Calculated properties

With DFT (r2SCAN), we obtain for Mg3Ni20B6 in Fm-3m, #225 a bulk modulus of 215 GPa.

With r²SCAN+rVV10, we obtain for a (021)-oriented PtRuP8F24 surface in Cmm2, #35 a surface energy of 0.11 J/m2.

Calculations on a (110)-oriented Pt4CuAg3 surface in P2/m, #10 with r²SCAN+rVV10 yield a work function of 5.00 eV.

Calculations on the (101) surface of Fe3Al in P4/mmm with DFT (r2SCAN) yield a surface energy of 2.26 J/m2.

Calculations on YZr2Mo4Ge2Si2 in Immm, #71 with DFT (r2SCAN) yield a magnetic moment of 0.00 μB/atom.

Calculations on Zr2TaC2N in P-3m1, #164 with DFT (r2SCAN) yield a volume of 12.0 Å³/atom.

With DFT (r2SCAN), we obtain for BaPt2In2 in I4/mmm a volume of 24.3 Å³/atom.

With r²SCAN+D4, we obtain for SiTeSe in P21/c a volume of 31.2 Å³/atom.

Calculations on Gd2FeSbO7 in Imma, #74 with r²SCAN+U yield a bulk modulus of 185 GPa.

With DFT (r2SCAN), we obtain for a (100)-oriented YbGa7Al7SiAs16 surface in C2, #5 a surface energy of 0.73 J/m2.

Calculations on In17N12 in R3m with a learned potential, on slabs that it relaxed and DFT didn't yield a mean surface energy of the equilibrium shape, from slabs that a learned potential relaxed and DFT didn't of 0.84 J/m², a share of the equilibrium shape on its main form of face, from slabs that a learned potential relaxed and DFT didn't of 58 %, a flatness of the equilibrium shape, from slabs that a learned potential relaxed and DFT didn't of 2.55, an elongation of the equilibrium shape, from slabs that a learned potential relaxed and DFT didn't of 1 and a sphericity of the equilibrium shape, from slabs that a learned potential relaxed and DFT didn't of 0.77.

With DFT (r2SCAN), we obtain for scandium pyrosilicate in P4_12_12, #92 a shear modulus of 92 GPa and a Young's modulus of 236 GPa. Experiment gives Sc2Si2O7 (beta (type C), C2/m) a Young's modulus of 229 GPa (ceramic, 300 K, nanoindentation).

Calculations on Nb7Mo2O9 in P4/mmm, #123 with DFT (r2SCAN) yield a magnetic moment of 0.00 μB/atom.

With the study of adsorption in HSE06 (starting from r²SCAN's structures), we obtain for a (010)-oriented LiAgGa2O4 surface in Pc, #7 (slab: large) (remark: at this coverage) an adsorption energy of H by HSE06 of -0.34 eV.

Calculations on MoSeCl in F-43m, #216 with DFT (r2SCAN) yield a magnetic moment of 0.00 μB/atom.

Calculations on Zr24IrO47 in P1, #1 with DFT (r2SCAN) yield a shear modulus of 89 GPa and a Young's modulus of 230 GPa.

Calculations on CaSnS2 in R-3m, #166 with hybrid DFT (HSE06) yield a calculated band gap of 1.79 eV.

With DFT (r2SCAN), we obtain for the (112) surface of NiSnGe2As4 in I-42m (remark: on the NiSnGe2 side of (112), next to Ni) a barrier to splitting gaseous H2 in r2SCAN of 0.37 eV, a barrier to splitting adsorbed H2 in r2SCAN of 0.56 eV, a transition-state energy for splitting H2 in r2SCAN of 0.37 eV and an energy of H2's fragments side by side in r2SCAN of 0.37 eV.

With HSEsol, we obtain for Cs2AgInCl6 double perovskite in Fm-3m a calculated least direct gap of 2.33 eV, a calculated band gap with spin-orbit coupling of 2.31 eV, a density of 4.14 g/cm³ and an energy above competing phases of -12 meV/atom.

With HSEsol, we obtain for Ge3Sb2O9 in P6_3/m, #176 a calculated band gap of 4.56 eV.

Calculations on a (11-1)-oriented NaCa3Mn6O16 surface in Cm, #8 with DFT (r2SCAN) yield a surface energy of 0.94 J/m2.

With DFT (r2SCAN), we obtain for a (001)-oriented Co6Zn2CN surface in P4/mmm, #123 an adsorption energy of O by r2SCAN of -0.46 eV.

With r²SCAN+U, we obtain for CaVO2 in I4_1/amd, #141 a density of 4.34 g/cm³ and an energy above competing phases of 64 meV/atom.

With DFT (r2SCAN), we obtain for Ti9SnS16 in P-3m1 a volume of 20.0 Å³/atom.